Computed values

In the lab, unstrained InN (P63mc) shows a volume of 15.39 Å³/atom (diffraction). When InN (ε_biax = -1.2% in the (0001) plane) is calculated with PET-OMat-S (machine-learned potential), the volume is 16 Å³/atom.

When CdO₂Sn (#129) is calculated with GGA-PBE, the density of states within about 0.2 eV of the Fermi energy is 0.186 states/eV per atom.

When Ti2Mo2VN5 (I4mm) is calculated with RPBE, the volume is 10 Å³/atom.

When Nb₂Se₅ (#139) (at 7.5 gigapascals) is calculated with GGA-PBEsol, the volume is 24 Å³/atom.

We ran DFT-LDA on L12 Fe₃Ga (#221) (opposite spins on successive (111) layers) (remark: doubtful: it includes the strain energy of another functional's geometry) and found that its ΔE relative to the FM-initialized calculation is 92.35 meV per Fe atom.

When HfS₄V (#115) is calculated with GGA-PBE, the E_f is -1.0 eV per atom.

When BiMnS₃ (#12) is calculated with HSE, the net spin moment is 0.0 μB per atom.

We ran GGA-PBEsol on InGaAl2N4 (Cm) and found that its wavenumber of the lowest-lying optical phonon at the Brillouin zone centre (negative if imaginary) is 114.8 cm-1, its average ε_∞ is 5.612 and its n_avg (long-wavelength limit, mean over directions) is 2.369.

We ran GGA-PBE on TiSiO4 (Cmmm) (+0.5% biaxial strain in the (001) plane) and found that its distance from Ti to its farthest first-shell neighbor is 2.034 Å and its relative change in the (001) interplanar spacing is -0.278 %.

We ran TPSS on Ba₂FeNbO₆ (#123) (33% unlike-species pairs, P4/mmm ordering) and found that its net spin moment is 0.4 μB per atom.

We ran GGA-PBEsol on Al₂La₃O₉Ru (#123) and found that its E_f is -3.0 eV per atom.

We ran r²SCAN on Ba₂NbO₆Sc (#123) and found that its volume is 14 Å³/atom.

We ran AM05 on CaO₆PbSn₂ (#123) and found that its calculated minimum direct band gap is 2.630 eV.

When ordered Mg₀.₅Cd₀.₂₅Zn₀.₂₅S (#123) is calculated with RPBE (remark: doubtful: it includes the strain energy of another functional's geometry), the E_f is -0.8 eV per atom.

When Fe₂Ni₃ (#166) (ε_biax = -0.75% in the (0001) plane) is calculated with EAM (force field), the E_strain is 1.372 meV per atom and the mean in-plane stress σ_∥ (positive = tensile) is -2.756 GPa.

When alpha-PbO2-type SnO2 (Pbcn) (at 6 GPa) is calculated with GGA-PBE (remark: doubtful), the hole effective mass (harmonic mean over directions) is 1.617 m_0.